r2SCAN predicts that cubic Hf$_4$BN$_3$ (Pm$\bar{3}$m) has a V/N of 12.1 Å3/atom.
HISS predicts that ZrSi2-type HfGe$_2$ has a V/N of 17.6 Å3/atom. Experiment gives HfGe2 (Cmcm) a volume of 18.03 Å³/atom (diffraction).
SevenNet-0 (machine-learned potential) gives orthorhombic CrFeCoGaC (Pmmm) a V/N of 10.9 Å3/atom.
PET-OMAD-S (machine-learned potential) predicts that orthorhombic CdHg$_3$ZnSe$_5$ (Imm2) (under an applied pressure of 2 GPa) has a V/N of 26.3 Å3/atom.
LDA predicts that h-BN (P6$_3$/mmc) (under an applied pressure of 4 GPa) has a V/N of 7.9 Å3/atom. Experimentally, BN (P63/mmc) at ambient pressure has a volume of 9.04 Å³/atom (diffraction).
r2SCAN+SOC predicts that rhombohedral ZnGePAs (R3m) (under an applied pressure of 4 GPa) has a V/N of 20.3 Å3/atom.
AM05 predicts that hexagonal VCoGe (P6$_3$/mmc) (-0.8% biaxial strain parallel to (0001)) has a V/N of 12.0 Å3/atom.
HSE06+D3(BJ) gives trigonal TaZr$_2$S$_5$Se (P3m1) a V/N of 20.5 Å3/atom.
PET-OMat-S (machine-learned potential) predicts that tetragonal WMoPt$_2$ (P4/mmm) has a V/N of 15.5 Å3/atom.
r2SCAN+D3(BJ) gives monoclinic SnTi$_2$S$_2$Se$_4$ (C2) a V/N of 22.7 Å3/atom.
PBEsol gives monoclinic TaPtGe (P2$_1$/m) a V/N of 15.9 Å3/atom.
PBEsol predicts that monoclinic Cs$_2$KCo$_3$Se$_6$ (C2/m) has a V/N of 22.1 Å3/atom.
GFN1-xTB (tight binding) predicts that orthorhombic Al$_3$P$_2$As (Imm2) (+0.8% biaxial strain parallel to (001)) has a V/N of 21.6 Å3/atom.
PBEsol+D3 gives CdHg2ZnTe4 (P-4m2) (+2% biaxial strain in the (110) plane) a V/N of 31.9 Å3/atom.
r2SCAN+D3(BJ) gives Rb2MgI3Cl (Immm) a V/N of 37.9 Å3/atom.
PBEsol predicts that Ca2PdIn (P4/mmm) has a V/N of 24.0 Å3/atom.
PET-OMat-S (machine-learned potential) predicts that monoclinic VPd$_2$Ni$_2$ (C2/m) has a V/N of 13.0 Å3/atom.
PBEsol predicts that K2CaPbO4 (P2/m) has a V/N of 15.6 Å3/atom.
HSE06 gives orthorhombic BaSrAg$_4$Ge$_2$Si$_2$ (Amm2) (+4.5% biaxial strain parallel to (001)) a V/N of 22.9 Å3/atom.
HSE06 predicts that Sc6In3PN2 (C2/m) has a V/N of 18.6 Å3/atom.
PBEsol predicts that MgIn2HfO6 (R3) (-3% uniaxial strain along [11-20]) has a V/N of 12.0 Å3/atom.
PBEsol+D3(BJ) predicts that tetragonal KSr$_2$Ca$_3$ (P4/mmm) has a V/N of 45.3 Å3/atom.
LDA predicts that rhombohedral In$_5$Al$_2$As$_5$P$_2$ (R3m) has a V/N of 25.3 Å3/atom.
r2SCAN predicts that tetragonal NbRh$_2$Zn (I4/mmm) has a V/N of 14.6 Å3/atom.
SevenNet-l3i5 (machine-learned potential) gives tetragonal Sm$_2$SbO$_2$ (I4/mmm) a V/N of 21.3 Å3/atom.
HSE03 gives tetragonal NiAu$_8$ (I4/mmm) a V/N of 16.8 Å3/atom.
PET-OMAD-S (machine-learned potential) predicts that MgTl2SiSe4 (I-42m) (+2% biaxial strain in the (001) plane) has a V/N of 26.4 Å3/atom.
MACE-MPA-0 (machine-learned potential) predicts that tetragonal CaCdSe$_2$ (P4/mmm) has a V/N of 25.5 Å3/atom.
rMS-RPBEl predicts that TiWMoIr (F-43m) has a V/N of 15.2 Å3/atom.
HSEsol predicts that TiPt4Al3 (I4/mmm) has a V/N of 14.5 Å3/atom.
HSE06 gives tetragonal NaBeP (P4/nmm) a V/N of 15.6 Å3/atom.
SG4 gives cubic YOH (F$\bar{4}$3m) a V/N of 12.0 Å3/atom.